{"formula": "Ag (silver)", "xc": "optB88-vdW", "volume [Å³/atom]": 17.8, "expt.": "volume = 16.87 Å³/atom (diffraction)"}